Calculated properties

L12 PtCu$_{3}$, (111)-plane biaxial strain: -0.75% by DFT (r2SCAN) → volume 12 Å³/atom
rock-salt caesium fluoride, under 1 GPa by DFT-PBE (remark: without LO-TO splitting) → ω$_{max}$(Γ) 115 cm-1 [measured: CsF (Fm-3m): highest zone-centre phonon 127 cm⁻¹ (film, far-infrared transmission)]
T2-MgAl$_{2}$C$_{2}$ [No. 164], under 2 GPa by DFT (r2SCAN) → directionally averaged hole effective mass (harmonic mean) 0.603 mₑ
Sc$_{2}$InN$_{3}$ [No. 139], ε_[001] = -2.4%, uniaxial by DFT-PBEsol → modulus of rigidity (Hill average) 135.8 GPa, Young's modulus E in the Hill approximation 334.9 GPa, second-order elastic constant C$_{11}$ 382.9 GPa, second-order elastic constant C$_{12}$ 78.81 GPa, second-order elastic constant C$_{13}$ 137.1 GPa
LaRu$_{2}$Si$_{2}$ [No. 139] by SevenNet-0 (machine-learned potential) → volume 18 Å³/atom
YPt$_{3}$ [No. 221], at the lattice parameters of ScPt$_{3}$ by DFT-PBEsol → calculated energy gap 0.0 eV
wurtzite InN [P63mc] by PET-OMAD-S (machine-learned potential) → modulus of rigidity (Hill average) 48.49 GPa, Young's modulus E in the Hill approximation 129.3 GPa, second-order elastic constant C$_{11}$ 198.3 GPa, second-order elastic constant C$_{12}$ 102.5 GPa, second-order elastic constant C$_{13}$ 86.65 GPa, second-order elastic constant C$_{33}$ 214.1 GPa [measured: C12 104 GPa (298 K); InN (P63mc): C11 225 GPa (film, grazing-incidence inelastic x-ray scattering), C13 108 GPa (film, grazing-incidence inelastic x-ray scattering), C33 265 GPa (film, grazing-incidence inelastic x-ray scattering)]
AgCuSn2 [Pmm2] by DFT-PBEsol → DOS within ~0.2 eV of E$_{F}$ 0.368 states/eV per atom, directionally averaged bare plasma frequency 7.204 eV, orientationally averaged ρλ figure of merit 11.11 10⁻¹⁶ Ω m²
NbRuSi [No. 216] by DFT (r2SCAN) → DOS within ~0.2 eV of E$_{F}$ 1.198 states/eV per atom, ⟨v$_{F}$⟩ 3.233 10⁵ m/s
Ba$_{2}$PCl [No. 166] by PET-OMAD-S (machine-learned potential) → E$_{f}$ -1.7 eV per atom
Al$_{2}$PSb [No. 115], under uniaxial strain of +2% in the [100] direction, other dimensions fixed by PBE+D3(BJ) → calculated min. direct gap 0.530 eV
wurtzite ZnTe [P63mc] by DFT-PBEsol → elastic Debye temperature θ$_{D}$ 222.8 K [measured: ZnTe (sphalerite, F-43m): Debye temperature 226 K (0 K)]
cubic zirconium(IV) carbide by DFT-PBEsol → length of lattice vector a 4.669 Å, mass per unit volume 6.738 g/cm³, average distance from each atom to its closest neighbor 2.334 Å, shortest Zr–neighbor distance in the first coordination shell 2.334 Å, largest Zr–ligand distance in the first coordination shell 2.334 Å [measured: a = 4.693 Å (fcc), density 6.63 g/cm³ (NaCl type, theoretical density)]
TiCuAl [No. 156], at the lattice parameters of NiCuAl by DFT-PBEsol → average distance from each atom to its closest neighbor 2.443 Å, ⟨d$_{NN}$⟩ (Ti site, 12-fold coordination) 2.603 Å
In3AlP4 [P3m1] by DFT-PBEsol → modulus of rigidity (Hill average) 34.07 GPa, Young's modulus E in the Hill approximation 88.08 GPa, second-order elastic constant C$_{11}$ 119.3 GPa, second-order elastic constant C$_{12}$ 50.97 GPa, second-order elastic constant C$_{13}$ 38.79 GPa
TaW2N3 [P-62m] by MACE-MPA-0 (machine-learned potential) → modulus of rigidity (Hill average) 175.7 GPa, Young's modulus E in the Hill approximation 467.9 GPa, second-order elastic constant C$_{11}$ 716.3 GPa, second-order elastic constant C$_{12}$ 375.9 GPa, second-order elastic constant C$_{13}$ 290.8 GPa, second-order elastic constant C$_{33}$ 813.8 GPa